crystal	symmetry	case	theory	remark	result	experiment
ZnPdLa$_2$	No. 11	-	rev-vdW-DF2	doubtful: it includes the strain energy of another functional's geometry	heat of formation -0.54 eV atom⁻¹	-
AlIn$_3$AsSb$_3$	No. 156	silicon-on-arsenic substitution, substituted fraction x = 1/4	r2SCAN	-	a 4.443 Å; lattice parameter c 14.89 Å; average bond length at the dopant site (4 nearest neighbors) 2.569 Å; volume change per atom -0.556 %	-
Cu$_3$Ag$_2$	No. 84	neutral copper vacancy (next to 4 Ag and 8 Cu), supercell size: 30 atoms	HSE06	-	N(E) within ~0.4 eV of E$_F$ 0.238 states/eV per atom	-
PbInZn$_4$Hf$_6$	No. 139	-	PBEsol	-	compression modulus 111 GPa	-
AlAgZr(11$\bar{2}$0) surface	No. 187	9.0 Å thick film	r2SCAN	-	mean nearest-neighbor separation 2.734 Å; distance between the top and bottom atomic planes of the slab 6.940 Å; minimum distance between any two atoms 2.536 Å	-
Al$_3$Ni$_2$Pd(101) surface	No. 123	8.3 Å thick film	PBEsol	-	N(E) within ~0.2 eV of E$_F$ 0.536 states/eV per atom	-
Fe2Co3Pt4	C2/m	Mn substituting for Fe, 25% Mn	HISS	-	largest atomic spin magnetic moment 4.176 μB	-
MoWV$_2$S$_8$	No. 156	neutral molybdenum-on-vanadium antisite (site 1 of 2), supercell size: 36 atoms	HSE06+D3(BJ)	-	N(E) within ~0.4 eV of E$_F$ 0.081 states/eV per atom; spin polarization near the Fermi level -52.76 %; total spin moment per cell 4.964 μB; largest atomic spin magnetic moment 1.076 μB	-
Sn$_2$Ge$_{13}$Si	No. 8	neutral germanium self-interstitial, supercell size: 32 atoms	HSEsol	-	N(E) within ~0.4 eV of E$_F$ 0.083 states/eV per atom	-
LaAu10Ag2	P-1	neutral H interstitial, 26-atom cell, from the pure elements	HSE06	doubtful: it includes the strain energy of another functional's geometry	formation energy E$_f$ 0.72 eV	-
CrIn2S4	Imma	-	BEEF-vdW	-	magnetic moment per atom 0.47 μB per atom	-
TiHfGe$_2$O$_8$	No. 6	sulfur-on-oxygen substitution (site 7 of 8), substituted fraction x = 1/32	HSE06	doubtful: the cells may differ in a second way, such as a distortion that only some of them made, so their differences needn't come from the stated change	a 4.701 Å; cell length b 2.922 Å; lattice parameter c 9.435 Å; average bond length at the dopant site (3 nearest neighbors) 2.406 Å; volume change per atom 3.634 %	-
Rh2Pt7	P-31m	neutral Rh vacancy, 27-atom cell, Rh-rich	r2SCAN+D3(BJ)-ATM	-	formation energy E$_f$ 0.94 eV	-
Co$_3$RhMn$_4$(100) surface	No. 139	10.1 Å thick film	AM05	-	calculated E$_g$ 0.00 eV	-
Mg3Au2Zn2	Cmmm	(110) surface, 11.9 Å film	optPBE-vdW	-	N(E) within ~0.2 eV of E$_F$ 0.406 states/eV per atom	-
Ni$_3$Fe$_7$	-	film, in (100) orientation,, approximately 13 Å thick, {110} in cubic notation, with manganese replacing the outermost iron	r2SCAN	-	N(E) within ~0.2 eV of E$_F$ 0.691 states/eV per atom; spin polarization near the Fermi level -58.44 %; largest atomic spin magnetic moment 4.087 μB	-
FrCuF3	I4/mcm	-	PBEsol	-	lowest optical phonon frequency at Γ (imaginary shown as negative) 49.15 cm-1	-
In6GaNAs6	P1	neutral As-on-In antisite (site 3 of 6), 42-atom cell	TM	doubtful	total spin moment per cell 0.222 μB; largest atomic spin magnetic moment 0.033 μB	-
LaCsSTe(11$\bar{2}$0) surface	No. 160	4.5 Å thick film	PBEsol	-	calculated direct band gap 2.581 eV	-
Sn$_4$CdSe$_5$(100) surface	No. 87	14.0 Å thick film	r2SCAN	doubtful: the cells may differ in a second way, such as a distortion that only some of them made, so their differences needn't come from the stated change	calculated E$_g$ 0.49 eV	-
ZnLiKO$_2$	No. 12	cadmium-on-zinc substitution, substituted fraction x = 1/6	PBE0	-	calculated largest eigenvalue gap in the neighborhood of the Fermi level 4.396 eV; calculated E$_{LUMO}$ − E$_{HOMO}$ 4.396 eV	-
YRhF6	R-3	lead-for-rhodium substitution, substituted fraction x = 1/4	PBEsol	-	total spin moment per cell 0.994 μB; largest atomic spin magnetic moment 0.140 μB	-
MgCa$_4$Sr	-	film, in (110) orientation,, approximately 8 Å thick, indexed in the ordered unit cell, with Cd on the outermost Ca sites	r2SCAN	-	calculated E$_g$ 0.00 eV	-
Bi$_2$Te$_2$Se	No. 8	-	GFN1-xTB (tight binding)	-	compression modulus 52 GPa	Bi2Te2Se (alloy, R-3m): bulk modulus 38.3 GPa (synchrotron powder diffraction)